Calculated properties

Compound & Symmetry & Case & Method & Remark & Result & lab value \\
\hline
BaBi2Al2O7 & R32 & - & r²SCAN & doubtful & hole mass (harmonic mean over directions) 1.742 m_e & - \\
AgInSe2 & P42/m & - & HLE17 & - & hole mass (harmonic mean over directions) 1.621 m_e & - \\
2H-WSe$_2$ & No. 194 & strained +2.25% in shear between [11$\bar{2}$0] and [1$\bar{1}$00] & LDA & - & hole mass (harmonic mean over directions) 0.885 m_e & WSe2 (monolayer, P63/mmc): hole mass = 0.45 m_e (monolayer, temperature dependence of Shubnikov-de Haas oscillation amplitude) \\
Na4GaCl5 & C2/m & +2% biaxial strain in the (001) plane, other dimensions held & GGA-PBEsol & - & hole mass (harmonic mean over directions) 2.213 m_e; energy relative to the unstrained cell 2.577 meV/atom; mean in-plane stress, positive in tension 1.117 GPa & - \\
CsBrF$_6$ & No. 166 & [0001] axis strained by +3%, remaining dimensions unchanged & r²SCAN & doubtful & hole mass (harmonic mean over directions) 5.854 m_e & - \\
InScY$_6$N$_8$ & No. 10 & -0.8% uniaxial strain parallel to [100] & r²SCAN & - & hole mass (harmonic mean over directions) 0.516 m_e; energy relative to the unstrained cell 0.869 meV/atom; uniaxial stress, positive in tension -2.318 GPa & - \\
B$_2$S$_3$ & No. 152 & - & GGA-PBEsol & - & hole mass (harmonic mean over directions) 2.171 m_e; shear modulus (Hill average) 23.59 GPa; Young's modulus (Hill average) 55.91 GPa; elastic constant C11 69.64 GPa; elastic constant C12 20.23 GPa & - \\
orthorhombic PbO & - & - & rev-vdW-DF2 & doubtful & hole mass (harmonic mean over directions) 2.205 m_e & - \\
Bi$_2$Ca$_2$KCs & No. 99 & - & LDA+SOC & doubtful & hole mass (harmonic mean over directions) 0.754 m_e & - \\
chalcopyrite AlCuSe$_2$ & No. 122 & -1% uniaxial strain parallel to [001] & r²SCAN & - & hole mass (harmonic mean over directions) 0.490 m_e; energy relative to the unstrained cell 0.382 meV/atom; uniaxial stress, positive in tension -0.534 GPa & - \\
Al4Se4TeS & Pmm2 & -3% biaxial strain in the (100) plane & GGA-PBEsol & - & hole mass (harmonic mean over directions) 0.496 m_e; energy relative to the unstrained cell 9.987 meV/atom; mean in-plane stress, positive in tension -1.969 GPa & - \\
pyrite-type SiN$_2$ & - & [001] axis strained by +2.4%, remaining dimensions unchanged & LDA & doubtful & hole mass (harmonic mean over directions) 0.711 m_e & - \\